Calculated properties

- Mg4AsCl5 (P-62m, hexagonal): DFT (PBEsol) a 7.482 angstrom, c 5.139 angstrom, theoretical density 2.329 g/cm^3, mean NN distance 2.518 angstrom
- Ga6PAs3Sb2 (Pmm2), on the lattice of In6PAs3Sb2: DFT-LDA mean NN distance 2.647 angstrom, average distance from the Ga site to its 4 nearest neighbors 2.664 angstrom
- 2H-tungsten diselenide: GW (G0W0 from LDA) theoretical energy band gap 1.42 eV [measured: band gap 1.2 eV (layer-type)]
- CuCrPbO4 (C2/m, monoclinic): PBE+U mean atomic volume 14.1 Å3/atom
- hexagonal La2O2S (P-3m1), -2.4% uniaxial strain along [0001]: DFT (PBEsol) mean atomic volume 19.0 Å3/atom [measured: unstrained La2O2S (P-3m1): volume 19.70 Å³/atom (diffraction)]
- FeAsO4 (Cmcm): DFT (PBE) highest spin magnetic moment among all atomic sites 3.962 Bohr magnetons [measured: FeAsO4 (P21/c): ordered moment 4.01 μB (for Fe, 4.2 K, time-of-flight neutron powder diffraction)]
- Rb2PtI6 (Fm-3m): HSE06 hybrid DFT theoretical energy band gap 1.20 eV [measured: band gap 1.33 eV (powder)]
- InVO3 (R3c), -3.6% uniaxial strain along [0001], other dimensions held: DFT (PBEsol) mean NN distance 1.983 angstrom, shortest O–neighbor distance in the first coordination shell 1.954 angstrom, longest O bond length in the first coordination shell 2.342 angstrom